Crystal	Symmetry	System	Functional	Remark	Result	measured
alpha-NaFeO2-type potassium bismuth disulfide	-	-	DFT (PBEsol)	-	cell volume per atom 26.5 Å³/atom	volume 27.18 Å³/atom (293 K, diffraction)
trigonal Te	P3221	under +1.6% of biaxial strain in the (0001) plane	rev-vdW-DF2	-	unit-cell edge length a 4.464 Å; unit cell dimension c 5.934 Å	unstrained Te (trigonal (A8), P3121): a = 4.457, c = 5.927 Å
CdHgPI	Pmm2	neutral P-on-I antisite, 32-atom cell	DFT (PBEsol)	-	mean radial displacement of the defect's first coordination shell (positive outward) -0.540 Å; maximum host-atom displacement 0.728 Å	-
indium(II) telluride(10-10) surface	P63/mmc	7.5-Å-thick slab	DFT (PBE)	-	electron work function 4.62 eV	-
TiNbO4	-	film with its surfaces parallel to the (010) planes, thickness ≈ 10 Å, indexed as {110} in the underlying tetragonal cell, Se substituted for the outermost O	DFT (r2SCAN)	-	electron work function 4.68 eV	-
CaMgZn2Sn2Se8	C2	-	PET-MAD-S 1.6 (machine-learned potential)	-	formation enthalpy -0.89 eV/atom	-
ε-gallium monoselenide	-	nanosheet, layer count 1	HSE06@PBE	-	computed smallest valence-to-conduction band gap at the same k-point 2.955 eV	bulk GaSe (ε, P-6m2): smallest direct gap 2.03 eV (single crystal, 300 K, from excitonic lineshape fit to absorption edge, E perpendicular to c, optical absorption)
LuScNi2Sb2	R3m	-	DFT (PBEsol)	-	c33 196.1 GPa; c44 73.09 GPa; Hill-averaged Poisson ratio 0.239; speed of sound (longitudinal, polycrystalline) 4.910 km s⁻¹; transverse elastic wave velocity in the polycrystal 2.876 km s⁻¹; elastic Debye temperature θD 355.6 K	-
Hf2ZrSe3S3	-	nanosheet	DFT (PBEsol)	-	VBM depth below vacuum 5.86 eV	-
Ge4Si3C	P3m1	(11-20) surface, 7.6 Å film	DFT (PBE)	-	surface energy per unit area 0.72 J m⁻²	-
CsOs2O6	Fd-3m	neutral Cs interstitial, 36-atom cell	DFT (PBEsol)	-	maximum host-atom displacement 0.954 Å	-
caesium triiodide	Pnma	-	DFT (PBEsol)	-	computed band gap Eg 1.79 eV	band gap 1.79 eV (single crystal)
CuS2	Pa-3	-	r2SCAN+D4	doubtful: it includes the strain energy of another functional's geometry	formation enthalpy -0.27 eV/atom	-
TiCrN2	P4/mmm	(110) surface, 8.4 Å film	DFT (LDA)	doubtful: it includes the strain energy of another functional's geometry	surface energy per unit area 1.70 J m⁻²	-
LuNbS6	Pm	-	PBE+D3(BJ)	-	unit-cell edge length a 5.053 Å; b-axis lattice constant 3.474 Å; unit cell dimension c 9.008 Å; crystal density 4.865 g cm⁻³; average nearest-neighbor distance 2.313 Å; angle β between the conventional lattice vectors a and c 96.65 degrees	-
Ge2SiH	-	nanosheet	DFT (r2SCAN)	-	VBM depth below vacuum 4.73 eV	-